Co₃SeS in R3, rhombohedral
functional: DFT (r2SCAN)
largest atomic moment: 1.78 μB
magnetisation: 0.00 T
lead of parallel spins over the best other order: -93 meV per magnetic atom

B₃AsO₆ in C2, monoclinic
functional: r2SCAN+rVV10
calculated band gap: 5.09 eV

CoAlTe₃ in R3m, rhombohedral
functional: r2SCAN+rVV10
bulk modulus: 39 GPa

Nb35WN18 in Cm, (010) surface
functional: DFT (r2SCAN)
surface energy: 2.80 J/m2

ZnCrO₄ in I4̄, tetragonal
functional: DFT (r2SCAN)
net moment: 0.00 μB/atom

In₅RhTe₃O₁₈ in C2, monoclinic
functional: r2SCAN+rVV10
energy of formation: -1.55 eV/atom

BaSb₂Te₄ in P6₃mc, hexagonal, (101̄5) surface
functional: r2SCAN+rVV10
remark: may be polar
surface energy: 0.42 J/m2

CoAl₃ in C2/m, monoclinic
functional: DFT (r2SCAN)
volume: 14.2 Å³/atom

Y₃CuSiS₇ in P6₃, hexagonal, (202̄1) surface
functional: DFT (r2SCAN)
surface energy: 0.76 J/m2

CaNiGe₃ in I4mm, tetragonal
functional: DFT (r2SCAN)
net moment: 0.00 μB/atom

Ir₄Ga₈B in I4₁/acd, tetragonal
functional: DFT (r2SCAN)
volume: 14.8 Å³/atom
expt.: volume = 14.76 Å³/atom (diffraction)

ZnBe₂N₂ in P3̄m1, trigonal
functional: QSGW with the vertex
band gap by QSGW with the vertex: 5.50 eV
least direct gap by QSGW with the vertex: 5.65 eV

CaN₂ in I4/mmm, tetragonal, non-spin-polarized
functional: DFT (r2SCAN)
volume: 12.6 Å³/atom

V4C2H in P-3m1
functional: DFT (r2SCAN)
density: 5.69 g/cm³
energy above competing phases: 27 meV/atom
cohesive energy: 5.70 eV/atom
states at Fermi level: 0.57 per eV per atom

ordered Mg₀.₉₃₇₅Zn₀.₀₆₂₅S in I4̄3m, cubic
functional: DFT (r2SCAN)
net moment: 0.00 μB/atom

Ag₆GaGe in P6̄m2, hexagonal
functional: DFT (r2SCAN)
energy of formation: 0.08 eV/atom

Dion–Jacobson RbLaTa₂O₇
functional: r2SCANh
volume: 15.3 Å³/atom

Ca₃Mg₂RuO₃ in P4/nmm, tetragonal
functional: r2SCAN+rVV10
density: 4.02 g/cm³
energy above competing phases: 81 meV/atom
cohesive energy: 4.97 eV/atom
states at Fermi level: 0.20 per eV per atom

Sc3V2C4 in R-3m
functional: DFT (r2SCAN)
bulk modulus: 145 GPa

VSiO₃ in C2/c, monoclinic
functional: DFT (r2SCAN)
net moment: 0.00 μB/atom

Ca14Ac7P6NI28 in P3
functional: an estimate of Ce³⁺'s light (r2SCAN+U ΔSCF and a learned potential's force constants)
estimated Stokes shift of Ce³⁺: 0.40 eV
estimated width of each of Ce³⁺'s two emission bands at 300 K: 264 meV

MoAg₅₅Al₈ in P4/mmm, tetragonal
functional: revTPSS
net moment: 0.00 μB/atom

Ca3MgSnTe5 in R-3m
functional: DFT (r2SCAN)
volume: 31.3 Å³/atom

Li₃Cu(C₆H₄O₃N)₄·4H₂O in P1, triclinic
functional: r2SCAN+D4
energy of formation: -0.52 eV/atom

kyanite-type Al₂GeO₅ in P1̄, triclinic
functional: DFT (r2SCAN)
density: 4.43 g/cm³
energy above competing phases: -7 meV/atom
cohesive energy: 5.90 eV/atom

MgAl₂P₂S in Pmn2₁, orthorhombic
functional: HSEsol
volume: 20.9 Å³/atom

K₃Ca₁₂Bi₄Se₃Br₉ in R32, rhombohedral, Na(Ca) center
functional: the study of a defect (r2SCAN, against HSE06's band edges, with one trapped carrier's self-interaction removed)
defect's formation energy in mid-gap, under the growth that favours it: 0.08 eV

Ta₂Te in P4/nmm, tetragonal
functional: DFT (r2SCAN)
density: 12.21 g/cm³
cohesive energy: 6.31 eV/atom
states at Fermi level: 0.831 per eV per atom

In₄ZrS₈ in R3m, rhombohedral, (011̄2) surface
functional: r2SCAN+rVV10
surface energy: 0.40 J/m2

Pb₂Sn₇Te₁₀ in P4/mmm, tetragonal
functional: r2SCAN+rVV10
volume: 32.9 Å³/atom

GdY₂Sc₂ZrO₁₂ in Cm, monoclinic
functional: DFT (r2SCAN)
density: 5.40 g/cm³
energy above competing phases: 108 meV/atom
cohesive energy: 6.52 eV/atom

CaLaAlHfO₆ in Pc, monoclinic
functional: hybrid DFT (HSE06)
calculated least direct gap: 6.44 eV